DFT results

NaLiSnTe₂ (Pnma) | r²SCAN+rVV10 | calculated electronic band gap: 1.14 eV
CuGe₂N₃ (Cmc2₁) | r²SCAN+rVV10 | calculated electronic band gap: 0.26 eV
Ca₉(HTe)(OH)₁₇ (Cm) | HSE | calculated electronic band gap: 4.35 eV
MnGa₃Nb₁₁MoO₃₆ (P1) | HSE | calculated electronic band gap: 2.75 eV
RbScTe2 (I4/mcm) | HSE | calculated electronic band gap: 2.19 eV
Ti₁₁OsO₂₄ (C222) | r²SCAN+U | calculated electronic band gap: 0.38 eV
KAu₂ (P6/mmm) | r²SCAN+rVV10 | calculated electronic band gap: 0.00 eV
magnesium tantalate (P321) | HSE | calculated electronic band gap: 5.13 eV [measured: MgTa2O6 (P42/mnm): band gap = 4.28 eV (absorption edge in optical transmission)]
vulcanite copper(II) telluride (Pmmn) | r²SCAN+D4 | calculated electronic band gap: 0.00 eV
MgCdIn₂I₆ (P2₁/m) | r²SCAN+rVV10 | calculated electronic band gap: 1.99 eV
Mg3SiO (P4/mbm) | HSE | calculated electronic band gap: 0.00 eV
YCuOBr2 (P4/nmm) | HSE | calculated electronic band gap: 3.23 eV